formula & space group & system & method & remark & volume per atom [Å3/atom] & experiment \\
\hline
MgWN$_2$ & P6$_3$/mmc, no. 194 & - & MACE-MPA-0 (machine-learned potential) & - & 10 & - \\
W$_2$CoAg & Pmm2, no. 25 & at 8 GPa & DFT (r2SCAN) & - & 14 & - \\
MgMnIrPt & F-43m, no. 216 & - & hybrid DFT (HSE06) & not the ground state & 15 & - \\
CoNiAl$_2$ & Fm-3m, no. 225 & - & EAM (force field) & - & 13 & - \\
Ni$_2$CuSn & Fm-3m, no. 225 & uniaxial [110] strain of +3% & r2SCAN+SOC & - & 13 & unstrained Ni2CuSn (Fm-3m): volume 13.05 Å³/atom (diffraction) \\
Hf2Nb3MoN6 & Amm2 & - & DFT (r2SCAN) & - & 11 & - \\
LiRhSi$_2$ & P4/nmm, no. 129 & - & SevenNet-l3i5 (machine-learned potential) & - & 14 & - \\
TiW$_5$Al$_2$ & P-4m2, no. 115 & - & AM05 & - & 15 & - \\